First-principles data

1. Cd1 Pb4 Se5 (R$\bar{3}$m): PBEsol computed bandgap energy 0.3 eV
2. Os4 Rh5 (I4/mmm): HSE06 computed bandgap energy 0.0 eV
3. Cs2CdSnTeSe3 (P21): HSE06 computed bandgap energy 2.6 eV
4. C$_{18}$H$_{10}$Cl$_{2}$O$_{2}$S$_{2}$ (P$\bar{1}$), at 0.5 GPa: evGW0@PBEsol computed bandgap energy 3.0 eV; vs experiment: C18H10Cl2O2S2 (P-1) at ambient pressure: optical gap = 2.08 eV (295 K, optical spectroscopy)
5. Al2 La1 O6 Y1 (P4/mmm): evGW@r2SCAN computed bandgap energy 5.5 eV
6. Al1 Ga1 In2 Ni12 (I4/mmm), -2.4% biaxial strain in the (001) plane: TM computed bandgap energy 0.0 eV
7. SnC2N2Te2 (P-1): DD-r2SCANH computed bandgap energy 2.6 eV
8. O3 Se1 (Cmcm), at 4 GPa: HSE06+D3 computed bandgap energy 3.9 eV
9. Ni3 Pt4 (R3), spins alternating (0001) planes: HSE06 computed bandgap energy 0.0 eV
10. Ba2SO (Pmma), P2/m order with 50% unlike pairs: HSE06 computed bandgap energy 2.3 eV
11. Hg1 Mg2 S1 Te4 Zn2 (P1): r²SCAN computed bandgap energy 1.5 eV
12. CsHS (P21/m): HSE06 computed bandgap energy 4.2 eV
13. Ba1 F2 (P4/nmm): HSE06 computed bandgap energy 8.5 eV; vs experiment: Ba1 F2 (Fm-3m): band gap = 10.5 eV
14. Ca3 Ge1 O5 (P$\bar{4}$3m), on the lattice of Sr3GeO5: RS-DDH computed bandgap energy 4.6 eV
15. Au1 Mg1 Sb1 (F$\bar{4}$3m): HSE06 computed bandgap energy 0.0 eV
16. As3 K1 Mn4 (P4/mmm): HSE06 computed bandgap energy 0.0 eV
17. C1 S2 (P4$_{2}$/mnm), at 2 GPa: HISS computed bandgap energy 3.4 eV
18. TaWS2Se2 (Pm): TASK computed bandgap energy 0.0 eV
19. InScZnO4 (R3m): B3LYP computed bandgap energy 3.8 eV
20. Sb1 V3 (Pm$\bar{3}$n), on the lattice of Nb3Sb: LDA computed bandgap energy 0.0 eV; vs experiment: unstrained Sb1 V3 (A15, Pm-3n): band gap = 0 eV (a metal, no gap)
21. Np3 Tl1 (Pm$\bar{3}$m): HSE06 computed bandgap energy 0.0 eV
22. Ca2 Cu2 O2 S2 Zn1 (I4/mmm): r2SCAN0 computed bandgap energy 3.3 eV
23. N2 Nb1 Sc1 (P3m1): HSE06 computed bandgap energy 0.0 eV
24. B6 N1 P5 (Pmm2), +1.5% biaxial strain in the (001) plane: DD-RSH-CAM computed bandgap energy 1.6 eV
25. Ag4 Ga1 Mg5 (P4/mmm): SCAN+rVV10 (remark: doubtful: it relaxed to a cell whose proportions differ from the given one's by over 8%) computed bandgap energy 0.0 eV
26. Cu1 Li7 (Cmmm), +1.5% shear strain between [010] and [100]: HISS computed bandgap energy 0.0 eV
27. Hf3 Pd12 Ti1 (P$\bar{3}$m1): HSE03 computed bandgap energy 0.0 eV
28. ZnCd2Sn3O6 (P4mm), at 6 GPa: SCAN computed bandgap energy 0.2 eV
29. Al1 In1 O6 W1 (P$\bar{3}$1c), +1.2% biaxial strain in the (11-20) plane: HSE06 computed bandgap energy 4.0 eV
30. O4 Ti1 Zr1 (C2/m): PBEsol computed bandgap energy 2.7 eV; vs experiment: O4 Ti1 Zr1 (alloy, Pbcn): band gap = 3.65 eV (diffuse reflectance at room temperature)
31. C4 Ca3 Mg1 N8 (R$\bar{3}$m): HSE06 computed bandgap energy 4.8 eV
32. In4GaN4As (I-4m2): HSE06 computed bandgap energy 0.0 eV